Simulation summary

Cu2InAlO4 in Imm2 / SevenNet-0+D3(BJ) (machine-learned potential) / shear modulus (Hill average) 43.45 GPa / Young's modulus (Hill average) 118.7 GPa / Poisson's ratio (Hill average) 0.366 / longitudinal speed of sound in a polycrystal 5.967 km/s / transverse speed of sound in a polycrystal 2.742 km/s / elastic Debye temperature 402.2 K
Ta6NbC7 in Immm, -1% (010) biaxial strain / PBEsol / density of states within about 0.4 eV of the Fermi level 0.311 states/eV per atom / energy relative to the unstrained cell 6.285 meV/atom / mean in-plane stress, positive in tension -9.465 GPa
Al4P3N in P-43m / GFN1-xTB (tight binding) / lowest optical phonon at the zone centre (negative if imaginary) 122.1 cm⁻¹
cubic LaFeO3 in Pm-3m / PBE / density of states within about 0.2 eV of the Fermi level 0.478 states/eV per atom / spin polarisation near the Fermi level -54.61 % / largest spin moment on one atom 2.728 μB [measured: LaFeO3 (Pnma): ordered moment = 4.65 μB (for Fe, 43 K, neutron powder diffraction)]
wurtzite InN in P63mc, -2.25% biaxial strain in the (10-10) plane / GFN1-xTB (tight binding) (remark: without LO-TO splitting) / highest zone-center phonon frequency 442 cm⁻¹ [measured: InN (F-43m): highest zone-centre phonon = 457 cm⁻¹ (film, Raman scattering)]
ordered AlSe0.5S0.5 in Cm / PET-OMat-S+D3(BJ) (machine-learned potential) / shear modulus (Hill average) 18.09 GPa / Young's modulus (Hill average) 45.39 GPa / Poisson's ratio (Hill average) 0.255
Ti8CN3 in C222, +3.6% (001) biaxial strain / r²SCAN / volume 13 Å³ per atom
HfZrGe2O8 in C222 / r²SCAN / mean electron effective mass 0.55 electron masses
Sc3InAlN5 in Imm2, +0.75% (001) biaxial strain / PBE / energy relative to the unstrained cell 1.600 meV/atom / mean in-plane stress, positive in tension 3.210 GPa
BaSrHf2O6 in P4/mmm / PBE / computed band gap 3.7 eV
ScInGa2O6 in P-3m1, -3% (10-10) biaxial strain / PBEsol / volume 11 Å³ per atom
PdNiGe2 in P2_1/m, ε_[010] = -0.75%, uniaxial / LDA / volume 14 Å³ per atom
LaMn4In8 in I4/mmm / PBEsol / volume 20 Å³ per atom
ZrPtS4 in P2/m, -0.75% (100) biaxial strain / r2SCAN+D3(BJ) / mean electron effective mass 0.44 electron masses
Sn2GeSiO8 in C2, -0.5% (001) biaxial strain / PBEsol (remark: doubtful) / hole mass (harmonic mean over directions) 6.223 m_e
Pb4SSe3 in I4/mmm, +1.5% uniaxial strain along [001] / PET-OMAD-S (machine-learned potential) / energy relative to the unstrained cell 2.226 meV/atom / uniaxial stress, positive in tension 1.669 GPa